Simulation summary

When HfVNb2N4 (P2/m) is calculated with LDA, the formation energy per atom is -1.59 eV atom⁻¹.
We ran r2SCAN on MoP2 (Cmc21) (+3% shear strain between [100] and [010]) and found that its electronic density of states near the Fermi level (within about 0.2 eV) is 0.160 states/eV per atom, its E(ε) − E(0) is 5.233 meV/atom and its shearing stress is 3.784 GPa.
We ran PBEsol on sodium rhenate(VII) (I41/a) and found that its cell volume per atom is 13.9 Å³/atom.
We ran HSE06 on SrFe2ZrO6 (P4/mmm) and found that its maximum site-projected spin moment is 3.936 Bohr magnetons.
When Pb2InNbO6 (Amm2) (+1% biaxial strain in the (100) plane) is calculated with LDA, the computed minimum direct band gap is 2.647 eV.
When PdTeSe (C2/m) (under uniaxial strain of +1.5% in the [010] direction) is calculated with PET-OMat-S (machine-learned potential), the cell volume per atom is 23.0 Å³/atom.
When RuWN2 (R-3m) is calculated with PBEsol, the volumetric mass density is 13.35 g/cm^3, the mean distance to the closest neighbouring atom is 2.140 angstrom, the cell parameter a is 3.179 angstrom, the c lattice constant is 13.35 angstrom and the mean bond length between the Ru site and its 6 nearest neighbours is 2.135 angstrom.
When AgCuBr2 (P3m1) (under biaxial strain of +1.5% in the (0001) plane, other dimensions fixed) is calculated with GFN1-xTB (tight binding) (remark: doubtful), the hole effective mass mh* harmonically averaged over directions is 3.219 m0.
When a two-dimensional crystal of NbReS4 (biaxially strained in plane by +4.8%) is calculated with HSE06@PBE, the electron affinity is 4.73 eV.
We ran PW91 on PbSi5 (P2/m) (remark: doubtful: it includes the strain energy of another functional's geometry) and found that its formation energy per atom is 0.20 eV atom⁻¹.
We ran HSE06@PBE on HfSSe (C2/m) and found that its computed bandgap energy is 1.18 eV.
We ran LDA on antimony tritelluride (R-3m) (ε_biax = -3% in the (0001) plane) (remark: doubtful) and found that its E(ε) − E(0) is 13.61 meV/atom.
We ran PBEsol on In5AlP4As2 (Cm) (remark: without LO-TO splitting) and found that its top zone-centre optical mode is 395 cm^-1.
We ran MACE-MPA-0 (machine-learned potential) on zirconium titanate (C2/m) (remark: without LO-TO splitting) and found that its top zone-centre optical mode is 771 cm^-1. Experiment gives ZrTiO4 (zirconium titanate, Zr/Ti disordered, Pbcn) a highest zone-centre phonon of 790 cm⁻¹ (powder, Raman spectroscopy).
We ran TPSS on Pt3TeSe5 (P3m1) and found that its electronic density of states near the Fermi level (within about 0.2 eV) is 0.315 states/eV per atom.
When AlB7N8 (Imm2) is calculated with PBE+D3(BJ), the longest Al–X distance (X = first-shell neighbor) is 1.639 angstrom.
When lead(II) selenide (Cmcm) is calculated with HSE06, the computed bandgap energy is 1.28 eV. In the lab, PbSe (phase not stated) shows a band gap of 0.27 eV (bulk).
When MgZnO2 (Cm) (under uniaxial strain of -3% in the [100] direction, other dimensions fixed) is calculated with PBEsol, the computed minimum direct band gap is 1.936 eV. Measurements on MgZnO2 (alloy, P63mc) find a band gap of 4.5 eV (film).
We ran r²SCAN+D3(BJ) on AlB3N2P2 (P3m1) and found that its cell parameter a is 2.604 angstrom, its c lattice constant is 14.77 angstrom, its volumetric mass density is 2.861 g/cm^3, its mean distance to the closest neighbouring atom is 1.841 angstrom, its d_min(P–first shell) is 2.027 angstrom and its longest P–X distance (X = first-shell neighbor) is 2.056 angstrom.
We ran PET-MAD-S 1.6 (machine-learned potential) on Pt3Al7 (Im-3m) (ε_biax = -1% in the (110) plane) and found that its cell volume per atom is 16.8 Å³/atom.
We ran r2SCAN on a two-dimensional crystal of zirconium chloronitride and found that its ionization energy is 6.94 eV.
We ran optB88-vdW on AuIn2Sn2 (I4/mmm) (lattice parameters set to CuIn2Sn2 values) and found that its electronic density of states near the Fermi level (within about 0.2 eV) is 0.421 states/eV per atom.
We ran vdW-DF-cx on titania (P42/nmc) (remark: doubtful: the cell is unstable against strain in DFT) and found that its stiffness matrix element C11 is 304.8 GPa, its stiffness matrix element C12 is 330.1 GPa, its stiffness matrix element C13 is 71.90 GPa, its stiffness matrix element C33 is 210.6 GPa and its stiffness matrix element C44 is -142.9 GPa.
We ran PBEsol on Mn2Ni4AuSi (R-3m) and found that its electronic density of states near the Fermi level (within about 0.2 eV) is 0.701 states/eV per atom, its spin polarization near the Fermi level is -27.20 % and its maximum site-projected spin moment is 3.204 Bohr magnetons.
We ran PBEsol on Al3P2As (P3m1) (ε_biax = -2.4% in the (0001) plane) and found that its strain perpendicular to the (0001) plane is 1.381 %.
We ran PBE on Pt2Ni2GeSi3 (Pm) (under uniaxial strain of +1.2% in the [001] direction) and found that its cell parameter a is 5.452 angstrom, its b lattice parameter is 3.477 angstrom, its c lattice constant is 5.989 angstrom, its volumetric mass density is 9.717 g/cm^3, its mean distance to the closest neighbouring atom is 2.373 angstrom and its d_min(Ni–first shell) is 2.315 angstrom.
We ran r2SCAN on anatase HfO2 (I41/amd) (-2% biaxial strain in the (001) plane) and found that its computed minimum direct band gap is 5.467 eV. Measurements on unstrained HfO2 (phase not stated) find a smallest direct gap of 5.9 eV.
When C3Si3N8 (Pm) is calculated with HSE06@PBE, the computed bandgap energy is 3.84 eV.
We ran revPBE on a two-dimensional crystal of NbWTe4 (uniaxial strain εxx = +3%, x ∥ shortest lattice vector) and found that its work function φ is 4.82 eV.
When WPtS4 (P2/m) (at 1.5 GPa) is calculated with r²SCAN+rVV10, the electronic density of states near the Fermi level (within about 0.2 eV) is 0.428 states/eV per atom.
We ran LDA on calcium dichloride (R-3m) and found that its hole effective mass mh* harmonically averaged over directions is 1.115 m0.
When a two-dimensional crystal of molybdenum(IV) selenide is calculated with HSE06@PBE, the computed minimum direct band gap is 1.899 eV.